Simulation summary

Calculations on tetragonal CaPd2Al4 (space group P42/mnm, No. 136) with r²SCAN yield a volume of 18 Å³/atom.
Calculations on Zr4In2CO (space group P-3m1) with r²SCAN yield a volume of 18 Å³/atom.
With r²SCAN, we obtain for orthorhombic Ca2RuP4 (space group Pbca, No. 61) a hole mass (along c) of 0.76 m_e, a hole mass (along a) of 0.87 m_e and a hole mass (along b) of 3.1 m_e.
With r2SCAN+rVV10, we obtain for cubic Sr4SeS3 (space group Pm-3m, No. 221) a calculated least direct gap of 2.77 eV.
With r²SCAN, we obtain for rhombohedral (CH6N3)(BF4) (space group R3m, No. 160) a r2SCAN gap without the coupling of 6.25 eV. Measurements on it find an optical gap of 6.42 eV (UV transmission cut-off edge).
Calculations on tetragonal Sr2Ag4InGe3 (space group P-4m2, No. 115) with r²SCAN yield a bulk modulus of 64 GPa.
Calculations on tetragonal Mg6CoVO8 (space group P4/mmm, No. 123) with r2SCAN+U yield a field gradient Vzz (Co) of 10.3 ×10²¹ V/m², a field gradient's asymmetry (Co) of 0.42, a quadrupole coupling size (Co) of 105 MHz, a highest NQR line (Co) of 22.1 MHz, a field gradient Vzz (V) of 0.68 ×10²¹ V/m² and a field gradient's asymmetry (V) of 0.51.
With r2SCAN+U, we obtain for Ca2NbWO6 (space group P21/c) a field gradient Vzz (Ca) of -2.26 ×10²¹ V/m², a field gradient's asymmetry (Ca) of 0.24, a quadrupole coupling size (Ca) of 2.23 MHz, a highest NQR line (Ca) of 0.475 MHz, a field gradient Vzz (Nb) of -1.97 ×10²¹ V/m² and a field gradient's asymmetry (Nb) of 0.58.
With r²SCAN, we obtain for tetragonal CrAu6In (space group P4/mmm, No. 123) a log moment slope with log volume of 0.17 and a hydrostatic bulk modulus of 131 GPa.
Calculations on orthorhombic PbO (space group Imm2, No. 44) with r2SCAN+rVV10 yield a mean Bader basin volume (Pb) of 23.6 Å³ and a mean Bader basin volume (O) of 14.7 Å³.
With r2SCAN with spin–orbit coupling, we obtain for RbAuBr6 (space group P-1) a valence spin splitting of 0.00 meV, a valence spin splitting coefficient α of 0.00 eV Å, a conduction spin splitting of 0.00 meV and a conduction spin splitting coefficient α of 0.00 eV Å.
Calculations on Y3Mg3IrCuZn (space group P-6) with r²SCAN yield a reflectance (450 nm) of 55 %, a reflectance (550 nm) of 59 %, a reflectance (633 nm) of 62 % and a reflectance (650 nm) of 62 %.
With r²SCAN, we obtain for orthorhombic Gd2(CN2)NI (space group Cmmm, No. 65) a bulk over shear modulus of 2.06, a longitudinal sound speed of 4.58 km/s, a transverse sound speed of 2.49 km/s, a mean sound speed of 2.78 km/s, a Debye temperature of 318 K and a minimum lattice thermal conductivity of 0.79 W/(m K).
With r²SCAN, we obtain for orthorhombic YAu4Ge2 (space group Cmmm, No. 65) a formation energy of -0.4 eV/atom.
With r²SCAN, we obtain for tetragonal SrLaIr4Ge4 (space group P4/mmm, No. 123) a unscreened plasma energy of free electrons of 4.06 eV, a least unscreened plasma energy over polarisations of 3.21 eV, a lowest plasmon of 14.87 eV, a sunlight absorbed by an opaque piece of 50 %, a daylight through a 10 nm film of 34 % and a width of hyperbolic range of 0.29 eV.
With r²SCAN, we obtain for hexagonal BaIr3Si2 (space group P6/mmm, No. 191) a colour CIELAB (L*) of 81, a colour CIELAB (a*) of -2, a colour CIELAB (b*) of 6 and a colour CIELAB (C*) of 6.